When dilead molybdate (space group C2/m, no. 12) (-2% uniaxial deformation along [010]) is calculated with PBE, the V/N is 18.4 Å³ per atom. As measured, unstrained Pb2MoO5 (C2/m) has a volume of 16.98 Å³/atom (diffraction).
When In3Ag2Au3Pd4 (space group P-3m1, no. 164) is calculated with r2SCAN, the V/N is 17.3 Å³ per atom.
We ran PET-OMAD-S (machine-learned potential) on tungsten (space group Pm-3n, no. 223) and found that its V/N is 15.9 Å³ per atom. Experimentally, W (Pm-3n) has a volume of 16.42 Å³/atom (diffraction).
We ran rev-vdW-DF2 on GeGa2Te4 (space group R-3m, no. 166) (+3% uniaxial deformation along [0001]) and found that its V/N is 27.6 Å³ per atom.
When FeB-type TiSi (space group Pnma) is calculated with r2SCAN, the V/N is 14.8 Å³ per atom.
We ran optB88-vdW on CdMnSSe (space group Cm) (-0.5% biaxial strain in the (001) plane) and found that its V/N is 25.6 Å³ per atom.
When V4C3N (space group Pm-3m, no. 221) is calculated with PBEsol, the V/N is 8.7 Å³ per atom.
When IrRu3 (space group Pmm2, no. 25) is calculated with LAK, the V/N is 14.2 Å³ per atom.
When ZnP3 (space group R-3m) is calculated with PBE, the V/N is 17.3 Å³ per atom.
When In6Se7 (space group P2_1/m, no. 11) (under biaxial strain of +1.6% in the (001) plane) is calculated with PBEsol, the V/N is 25.7 Å³ per atom. Measurements on unstrained In6Se7 (P21) find a volume of 25.55 Å³/atom (diffraction).
We ran PBEsol on Li6CoMnN4 (space group I222) (+0.75% biaxial strain in the (001) plane) (remark: doubtful) and found that its V/N is 8.7 Å³ per atom.
When MnP-type NiSi (space group Pnma) (-1.2% uniaxial strain along [001]) is calculated with r2SCAN, the V/N is 11.8 Å³ per atom. As measured, unstrained NiSi (Pnma) has a volume of 12.15 Å³/atom (diffraction).